Computed values

PBE+D3 run on PbGe3Si2N8 (Pm, #6), -3.6% uniaxial strain along [010] (remark: doubtful) finished: hole effective mass (harmonic mean over directions) = 1.558 mₑ
PET-OMat-S (machine-learned potential) run on MoNbN2 (R-3m, #166) finished: formation enthalpy = -0.51 eV atom⁻¹
GGA-PBE run on Pb2K2CS (P3m1, #156) finished: average DOS within approximately ±0.2 eV of the Fermi level = 0.828 states/eV per atom
HSE06@PBE run on cadmium(II) sulfate (Cmcm, #63) finished: calculated minimum direct energy gap = 5.361 eV
HSE03 run on TiSi3O8 (C2, #5) finished: calculated VBM–CBM gap = 5.88 eV
DFT-LDA run on RbN2 (I4/mmm, #139) finished: lowest ω_opt(Γ) (< 0 if imaginary) = 196.0 cm^-1
PET-OMat-S (machine-learned potential) run on MoNi2Al (Fm-3m) finished: B0 = 191 GPa
PW91 run on Cu3TaAs2I2 (Cmm2), +0.75% biaxial strain in the (010) plane finished: hole effective mass (harmonic mean over directions) = 0.503 mₑ, strain-induced change in total energy = 0.550 meV/atom, mean in-plane stress (negative in compression) = 0.474 GPa
PBE+D3(BJ) run on Ga4TeSeS2 (R3m, #160) finished: V/N = 24.0 Å³/atom
PET-OMAD-S (machine-learned potential) run on half-Heusler YNiBi (F-43m), -3% biaxial strain in the (001) plane finished: V/N = 20.8 Å³/atom
GGA-PBEsol run on HfZrVTe6 (P3m1) (remark: doubtful: it includes the strain energy of another functional's geometry) finished: formation enthalpy = -0.66 eV atom⁻¹
GGA-PBE run on GaInCdO4 (Imma, #74), -2.25% biaxial strain in the (100) plane, other dimensions held finished: electron band mass = 0.18 mₑ
r²SCAN run on Si2GeSn (P3m1), -3% biaxial strain in the (0001) plane finished: strain-induced change in total energy = 25.19 meV/atom, mean in-plane stress (negative in compression) = -5.774 GPa
r2SCAN+rVV10 run on hexagonal YAlO3 (P63/mmc) finished: calculated minimum direct energy gap = 4.631 eV
GGA-PBEsol run on Mn5Si3 (P63/mcm), +1% uniaxial strain along [11-20] finished: V/N = 11.0 Å³/atom [measured: unstrained Mn5Si3 (P63/mcm): volume 12.38 Å³/atom (diffraction)]
r²SCAN run on rutile (titania), +5.4% shear strain between [110] and [001] finished: calculated VBM–CBM gap = 2.15 eV [measured: unstrained TiO2 (rutile, P42/mnm): band gap 3.0 eV]
GW (G0W0@LDA) run on GaAl2N3 (P3m1) finished: calculated minimum direct energy gap = 4.444 eV [measured: GaAl2N3 (alloy, P63mc): band gap 4.87 eV (film, optical transmittance and reflectance)]
r²SCAN run on ZrTiSe4 (R-3m) finished: average DOS within approximately ±0.2 eV of the Fermi level = 0.453 states/eV per atom
optB88-vdW run on VWC2 (Pmm2, #25), +3% biaxial strain in the (001) plane, other dimensions held finished: calculated VBM–CBM gap = 0.00 eV
GGA-PBEsol run on copper indium oxide (P-6m2, #187) (remark: doubtful) finished: magnetic moment per atom = 0.06 μB/atom
RPBE run on Pd4SiGe (P-6m2, #187), on the lattice of Co4SiGe finished: calculated VBM–CBM gap = 0.00 eV
PET-OMat-S (machine-learned potential) run on Ag3Al5 (Amm2) finished: G_VRH = 24.77 GPa, modulus of elasticity (Hill average) = 67.30 GPa
PET-OMAD-S (machine-learned potential) run on AlB2-type yttrium diboride, +1.5% uniaxial strain along [1-100] finished: strain-induced change in total energy = 2.291 meV/atom, uniaxial stress (+ tensile, − compressive) = 4.140 GPa
GGA-PBE run on ZnCd3Te4 (P3m1, #156) finished: lowest ω_opt(Γ) (< 0 if imaginary) = 23.12 cm^-1